DFT results

Rb3Ta2AsS11 (space group Cc) / LDA / ΔE_f: -0.9 eV atom⁻¹
D022 VNi3 (space group I4/mmm) / HSEsol / a-axis length: 3.450 Å / cell parameter along the c axis: 7.081 Å [experimental value: a = 3.542, c = 7.173 Å (D022)]
Nb5Ga3 (space group I4/mcm) / HSE06 / ΔE_f: -0.4 eV atom⁻¹ [experimental value: formation enthalpy = -212 kJ/mol, or -0.2747 eV/atom (powder, high-temperature direct synthesis calorimetry)]
CeCo3B2 (space group P6/mmm) / LAK / net spin moment: 0.0 μB/atom
beta-brass (CuZn) (space group Pm-3m) / rev-vdW-DF2 / mean atomic volume: 13 Å^3/atom [experimental value: volume = 12.77 Å³/atom (diffraction)]
half-Heusler HfPdSn / HSE06 / mean atomic volume: 21 Å^3/atom [experimental value: volume = 20.83 Å³/atom (diffraction)]
monoclinic MgWO4 / HSE06 / a-axis length: 4.693 Å / unit cell dimension b: 5.683 Å / cell parameter along the c axis: 4.917 Å / angle between the a and c axes: 90.68 deg [experimental value: a = 4.689, b = 5.675, c = 4.929 Å (on the paper's own axes)]
Rb(H2SeO3)(HSeO3) (space group P2_12_12_1) / LAK / ΔE_f: -1.1 eV atom⁻¹